DFT results

Q: What does DFT-r2SCAN give for SrZn2 in Imma?
A: The mass per unit volume is 5.18 g/cc, the formation energy with respect to competing phases is -11 meV per atom, the cohesion energy is 1.83 eV per atom and the density of states at the Fermi energy is 0.52 per eV per atom.

Task: estimate the DFT-r2SCAN result for CsSmGeS4 in P212121.
Answer: cell volume per atom 28.6 Å^3/atom

Q: What does r²SCAN+rVV10 give for ZnIn3AsSe4 in P1?
A: The mass per unit volume is 5.41 g/cc, the formation energy with respect to competing phases is 5 meV per atom and the cohesion energy is 3.25 eV per atom.

Task: estimate the DFT-r2SCAN result for La4Rh7Bi6 in Im-3m.
Answer: theoretical energy band gap 0.00 eV

Q: What does band alignment in G0W0 (on r²SCAN's bands) give for the (11-20) facet of ZnAlSbTe in R3m?
A: The G0W0 ionization potential is 5.85 eV, the electron affinity χ at the G_0W_0 level is 3.57 eV, the G0W0 driving force for photocatalytic hydrogen evolution at pH 7 is 0.46 eV, the hole driving force for water oxidation (G0W0, pH 7) is 0.60 eV and the lower of the G0W0 driving forces for HER and OER on the most stable facet at pH 7 is 0.46 eV.

Task: estimate the r²SCAN+rVV10 result for K2NiF4-type Ba2SnO4.
Answer: theoretical energy band gap 3.47 eV

Task: estimate the r²SCAN+rVV10 result for KTb2CuS4 in Cmcm.
Answer: mass per unit volume 5.05 g/cc and formation energy with respect to competing phases -22 meV per atom

Q: What does DFT-HSE06 give for Ca23PbGe4O32 in Cmmm?
A: The mass per unit volume is 3.82 g/cc and the formation energy with respect to competing phases is 89 meV per atom.

Q: What does DFT-r2SCAN give for the (11-3) facet of Ta4Nb4Ru in C2/m?
A: The surface formation energy is 2.51 J/m^2.

Q: What does DFT-r2SCAN give for Ba4PdO6 in R-3c?
A: The high-frequency dielectric constant ε∞ (r2SCAN) is 4.84.

Q: What does DFT-r2SCAN give for Ba3Si4P6 in P21/m?
A: The mass per unit volume is 3.73 g/cc, the formation energy with respect to competing phases is -1 meV per atom and the cohesion energy is 4.29 eV per atom.

Q: What does DFT-r2SCAN give for Sc3TiNi4 in P4/mmm?
A: The cell volume per atom is 15.1 Å^3/atom.

Q: What does DFT-r2SCAN give for NbMnB3 in Cmcm?
A: The shear modulus of elasticity is 216 GPa and the Young's modulus E is 506 GPa.

Task: estimate the r²SCAN+rVV10 result for AlAsO4 in I-4.
Answer: m*_DOS,e 0.54 m₀, hole density-of-states effective mass 24.77 m₀, minimum energy separation to the next conduction band for states near the CBM 3.78 eV, effective electron mass mn* in the direction of lowest mass 0.52 m₀, largest principal value of the conduction-band effective mass tensor 0.56 m₀ and magnitude of the exchange splitting of the conduction band edge 0.00 eV

Q: What does r²SCAN+rVV10 give for NaLiBi in Pmmn?
A: The mass per unit volume is 5.39 g/cc, the formation energy with respect to competing phases is 7 meV per atom, the cohesion energy is 2.29 eV per atom and the density of states at the Fermi energy is 0.19 per eV per atom.

Q: What does QSGW give for chalcopyrite CuBS2?
A: The theoretical energy band gap is 3.14 eV.
As measured, CuBS2 (I-42d) has a band gap of 3.61 eV (powder, UV-Vis diffuse reflectance).

Task: estimate the DFT-r2SCAN result for the (103) facet of CaCuZnGe2 in I-4m2.
Answer: surface formation energy 0.83 J/m^2

Task: estimate the DFT-r2SCAN result for the (01-12) facet of Sc3SiTe2 in P-3m1 (remark: on (01−12), with the saddle 0.04 eV below the gas).
Answer: ΔE‡_diss from NH3(g) (r²SCAN) 0.00 eV

Task: estimate the DFT-HSE06 result for HgGa2O4 in Fd-3m.
Answer: theoretical minimum vertical gap between the valence and conduction bands 2.18 eV and theoretical band gap in the presence of spin-orbit coupling 2.10 eV

Task: estimate the DFT-r2SCAN result for Ba4Cu in Cmce.
Answer: mass per unit volume 3.67 g/cc, cohesion energy 2.40 eV per atom and density of states at the Fermi energy 0.82 per eV per atom

Q: What does DFT-r2SCAN give for the (0001) facet of BaPtTeO6 in P312 (remark: may be polar)?
A: The surface formation energy is 1.82 J/m^2.

Task: estimate the r²SCAN+rVV10 result for Ag3InF7 in C2/c.
Answer: bulk modulus 64 GPa

Q: What does the study of a defect (r²SCAN+rVV10, against HSE06's band edges) give for P on S's site in CsScS2 in R-3m?
A: The defect formation energy (DFE) with EF at the center of the band gap, under defect-favoring growth conditions is 1.46 eV.

Task: estimate the r²SCAN+rVV10 result for HfZr2Si2 in P4/mbm.
Answer: bulk modulus 144 GPa

Q: What does HSE06 (on a learned potential's structures, which DFT didn't relax again where its forces were small, with any size correction from that potential's own relaxations, and in HSE06's lattice) give for TiSn2O4 in P42/mbc (remark: here with no correction for the supercell's size)?
A: The HSE06 migration barrier of interstitial Cu along the lowest-energy path is 0.64 eV.

Q: What does DFT-r2SCAN give for RhPt2 in Immm?
A: The bulk modulus is 246 GPa.

Q: What does DFT-r2SCAN give for the (111) facet of LiHfAl6 in Fm-3m?
A: The surface formation energy is 0.96 J/m^2.

Task: estimate the DFT-r2SCAN result for CrVO4-type InPO4 in Cmcm.
Answer: E_form -2.25 eV per atom

Task: estimate the vdW-DF-cx result for InAsTe3 in R3m.
Answer: cell volume per atom 28.6 Å^3/atom

Task: estimate the the study of adsorption in HSE06 (starting from r²SCAN+rVV10's structures) result for the (130) facet of Ba2MgP2 in Cmc21.
Answer: hydrogen adsorption energy calculated with the HSE06 hybrid functional 0.46 eV

Q: What does DFT-r2SCAN give for the (010) surface of CuZr3(P2O7)4 in P1?
A: The surface formation energy is 0.63 J/m^2.

Task: estimate the DFT-r2SCAN result for the (100) facet of Mn5Al in P2/m (remark: perhaps lowered by a distortion).
Answer: surface formation energy 1.86 J/m^2